(110)-oriented Heusler NbRu2Al surface, 4.4 Å thick film / DFT-r2SCAN (remark: doubtful: it includes the strain energy of another functional's geometry) / surface energy 2.62 J/m2
Si3Ge2Sn (P3m1), (11-20) surface, 8.1 Å film, hydrogen-capped / DFT (LDA) / calculated band gap 1.18 eV
Ti3GeO8 (P2/m), neutral O vacancy (site 4 of 4), 48-atom cell / DFT-PBE / net spin moment of the cell 0.000 μB
Zn2ZrTiO6 (No. 12) / PW91 (remark: doubtful: the cell and its end members may not have kept one structure) / energy of mixing from ZnZrO3 and ZnTiO3 in the C2/m structure 18.86 meV/atom
AuCuO (No. 67), neutral Au-on-Cu antisite, 24-atom host supercell / DFT-PBE / mean outward shift of the defect site's first shell of neighbours 0.176 Å / largest shift of a host atom 0.193 Å
K3NbSe4 (No. 161) / r2SCAN+rVV10 / calculated band gap 2.01 eV
SiGe5N8 (No. 6), neutral Si-on-Ge antisite (site 5 of 5), 28-atom supercell, elemental reference states / DFT-r2SCAN / defect formation energy -2.46 eV
(110)-oriented zinc-blende GaP surface, 15.6 Å thick film / DFT-PBE / ionization energy 5.30 eV; vs lab value: ionisation energy 6.01 eV ((110) face)
Cd8Zn3HgS2Se10 (P1), Bi substituting for Se (site 4 of 10), 1 in 10 / DFT-PBE / substitution energy 2.21 eV
monoclinic LaTaO4 (No. 14), neutral Ta-site vacancy, 24-atom host supercell / LAK / calculated widest gap near the Fermi level 2.734 eV / calculated gap between filled and empty levels 1.176 eV
SbTaSe4, sheet / WC / work function 5.48 eV
(100)-oriented CsCNS surface (No. 62), 11.9 Å thick film / PBE0@PBE / calculated band gap 5.94 eV
Ge6Si (No. 12), neutral Ge-on-Si antisite, in the silicon-rich limit, using a cell of 56 atoms / DFT (LDA) (remark: doubtful: it includes the strain energy of another functional's geometry) / defect formation energy -0.21 eV
rutile VO2 (P42/mnm), (100) surface, 11.3 Å film / DFT-PBEsol (remark: doubtful) / spin polarisation near the Fermi level 92.69 %
WMoSi4 (No. 67) / rSCAN / density of states within about 0.4 eV of the Fermi level 0.100 states/eV per atom
zinc-blende AlP (No. 216), substitutional N impurity at the P site, 1-in-16 replacement / PET-OMat-S (machine-learned potential) / substitution energy -0.32 eV